DFT results

As₄Ga₃In₂Sb in R3m, under biaxial strain of -2% in the (0001) plane
functional: GFN1-xTB (tight binding)
atomic volume: 25.3 Å³/atom

BaCu₃O₄ in Cmmm
functional: BEEF-vdW
atomic volume: 15.8 Å³/atom
measured: volume = 14.97 Å³/atom (diffraction)

Mg₂O₅Te in Cmcm
functional: r²SCAN
atomic volume: 12.2 Å³/atom

Al₂As₃PSr₃ in C2, -1.2% [100] uniaxial strain
functional: GGA-PBEsol
atomic volume: 25.6 Å³/atom